DFT results

Pb$_4$C$_3$Ge [P$\bar{4}$3m] / GGA-PBE / atomic volume 23 Å^3/atom
Ti$_8$AlVC$_3$N$_3$ [P3m1] / PET-OMAD-S (machine-learned potential) / atomic volume 11 Å^3/atom
ordered W$_{0.5}$Mo$_{0.5}$S$_2$ [Cm] / PET-OMat-S+D3(BJ) (machine-learned potential) / atomic volume 18 Å^3/atom
Pd$_3$IrPt$_2$Ge$_3$ [Pm] / vdW-DF-C09 / atomic volume 15 Å^3/atom
beta-MgCl2 [P-3m1] / PET-MAD-S 1.6+D3(BJ) (machine-learned potential) / atomic volume 22 Å^3/atom; vs lab value: volume = 22.68 Å³/atom (diffraction)
strontium titanate [P4mm] / SevenNet-0+D3(BJ) (machine-learned potential) / atomic volume 12 Å^3/atom; vs lab value: SrTiO3 (Pm-3m): volume = 11.85 Å³/atom (diffraction)
TaWTe$_4$ [Pmn2$_1$] / GGA-PBE / atomic volume 28 Å^3/atom
zirconium trisulfide [P2$_1$/m] / MACE-MPA-0+D3(BJ) (machine-learned potential) / atomic volume 21 Å^3/atom
Fe$_4$Pt$_4$Ni$_3$Pd [P1] / GGA-PBE / atomic volume 13 Å^3/atom
ScAl3N4 [Pm-3m] / DFT-LDA / atomic volume 9 Å^3/atom
NaAgLi$_2$S$_2$ [P$\bar{4}$m2] / LAK / atomic volume 19 Å^3/atom
tetragonal silver gallium sulfide / DFT-LDA / atomic volume 20 Å^3/atom; vs lab value: volume = 21.15 Å³/atom (diffraction)
ordered Sn$_{0.25}$Si$_{0.25}$Ge$_{0.5}$ [P$\bar{4}$m2] / GFN1-xTB (tight binding) / atomic volume 25 Å^3/atom
CoPt [Pmma] / MACE-MPA-0 (machine-learned potential) / atomic volume 13 Å^3/atom; vs lab value: CoPt (P4/mmm): volume = 13.34 Å³/atom (diffraction)
Ta$_6$CN$_2$ [P312] / GGA-PBEsol / atomic volume 13 Å^3/atom
HfTiNb$_2$Ge$_8$ [C222] / GGA-PBE / atomic volume 17 Å^3/atom